Calculated properties

crystal & symmetry & case & method & remark & result & measured \\
\hline
Ni5Pt & P4/mmm, #123 & lattice fixed to that of CoNi5 & DFT (PBEsol) & - & lowest optical phonon at the zone centre (negative if imaginary) 93.87 cm⁻¹ & - \\
In5PSb4 & R3m & +1.5% biaxial strain in the (0001) plane & MACE-MPA-0 (machine-learned potential) & without LO-TO splitting & top optical phonon 273 cm⁻¹ & - \\
ZrSc2CaO6 & R-3, #148 & - & DFT (PBEsol) & - & energy of formation -3.41 eV per atom & - \\
MoSbF6 & R-3, #148 & - & DFT (PBEsol) & - & net moment 0.38 μB per atom & - \\
Ru3ZnGe2 & P4/mmm & - & MACE-MPA-0 (machine-learned potential) & - & highest zone-centre vibration of the computed cell 230.9 cm⁻¹ & - \\
Zn3Ag2Ni & P4/mmm, #123 & - & DFT (PBEsol) & - & energy of formation -0.13 eV per atom & - \\
Zn2GaFe3 & P6/mmm, #191 & lattice fixed to that of Fe3GaSn2 & MACE-MPA-0 (machine-learned potential) & - & highest zone-centre vibration of the computed cell 214.6 cm⁻¹ & - \\
Zn3MgSe4 & Pm, #6 & - & DFT (r2SCAN) & - & energy of formation -0.99 eV per atom & - \\
zinc zirconate (ZnZrO3) & Pnma, #62 & - & DFT (r2SCAN) & - & lowest optical phonon at the zone centre (negative if imaginary) -53.95 cm⁻¹; mean electronic relative permittivity 4.812; long-wavelength refractive index (mean over directions) 2.194 & - \\
MoNbSi2C4 & P3m1, #156 & at 4 GPa & DFT (PBEsol) & - & density of states within about 0.2 eV of the Fermi level 0.457 states/eV per atom & - \\
KCaYF6 & P-6 & - & HISS & - & volume 13.2 Å³ per atom & - \\
Ge13C & I-4m2, #119 & +2% (001) biaxial strain, out-of-plane dimension fixed & DFT (PBEsol) & - & lowest optical phonon at the zone centre (negative if imaginary) 47.83 cm⁻¹ & - \\
Ag2Lu3YO4 & Amm2, #38 & - & MACE-MPA-0 (machine-learned potential) & - & highest zone-centre vibration of the computed cell 543.9 cm⁻¹; energy of mixing from Y2AgO2 and Lu2AgO2 in the I4/mmm structure 1.283 meV/atom & - \\
ZnSiN2 & R-3m & at 6 GPa & DFT (PBEsol) & - & change in volume -2.258 % & - \\
trifluorosilane (SiHF3) & Cmc21, #36 & at 6 GPa & r2SCAN+D3(BJ) & without LO-TO splitting & top optical phonon 2463 cm⁻¹ & - \\
SnTiHf2Se8 & C2/m, #12 & - & HSE06+D3(BJ) & - & energy of formation -1.16 eV per atom & - \\
CrCoF6 & R-3, #148 & - & DFT (PBEsol) & not the ground state & energy of formation -2.17 eV per atom & - \\
BCl & P42/nmc & at 0.5 GPa & DD-RSH-CAM & - & computed band gap 5.95 eV & - \\
Bi2Ca2RbCs & P4mm, #99 & - & DFT (PBEsol) & - & lowest optical phonon at the zone centre (negative if imaginary) 42.90 cm⁻¹ & - \\
LiHF & C2/m, #12 & - & PET-MAD-S 1.6 (machine-learned potential) & - & energy of formation -2.05 eV per atom & - \\
InAlSi2S6 & Cm, #8 & - & rVV10 & without LO-TO splitting & top optical phonon 556 cm⁻¹ & - \\
B1 indium nitride & - & +1% uniaxial strain parallel to [111] & hybrid DFT (HSE06) & without LO-TO splitting & top optical phonon 273 cm⁻¹ & InN (F-43m): highest zone-centre phonon = 457 cm⁻¹ (film, Raman scattering) \\
Zn2Mg2S3Se & Pm, #6 & +0.8% uniaxial strain parallel to [010] & hybrid DFT (HSE06) & - & computed smallest direct gap 3.410 eV & - \\
RbPbIrH6 & P3m1 & - & RPA@r2SCAN & - & energy of formation -0.09 eV per atom & - \\
PdPt3Y2Si2 & P3m1, #156 & - & AM05 & - & volume 17.6 Å³ per atom & - \\
Hg3Pt2Sr & P6/mmm, #191 & under +2.25% shear between [0001] and [11-20] & hybrid DFT (HSE06) & - & density of states within about 0.2 eV of the Fermi level 0.357 states/eV per atom; energy relative to the unstrained cell 1.322 meV/atom; shear stress 0.790 GPa & - \\
Ga2B5N6P & R3m, #160 & - & DFT (PBEsol) & without LO-TO splitting & top optical phonon 1200 cm⁻¹ & - \\
Al2Te3Se2 & Cm, #8 & - & DFT (LDA) & - & mean electronic relative permittivity 14.13; long-wavelength refractive index (mean over directions) 3.759 & - \\
AlCuSr2 & R3m, #160 & - & DFT (r2SCAN) & - & density 3.199 g/cm³; mean distance to the nearest neighbour 2.925 Å; lattice constant a 4.402 Å; lattice constant c 24.66 Å; mean distance from the Al site to its 3 nearest neighbours 2.542 Å & - \\
Pt2NbTa & C2/m, #12 & biaxially strained by +0.8% in the (001) plane & PET-MAD-S 1.6 (machine-learned potential) & - & lowest optical phonon at the zone centre (negative if imaginary) 74.19 cm⁻¹ & - \\
AlCu2Ti & P4/mmm, #123 & - & SevenNet-l3i5 (machine-learned potential) & - & volume 13.8 Å³ per atom & AlCu2Ti (Fm-3m): volume = 13.66 Å³/atom (diffraction) \\
BiCd4TeSBr & I-4m2, #119 & lattice fixed to that of Ca4BiTeSBr & r2SCAN+SOC & - & computed band gap 0.00 eV & - \\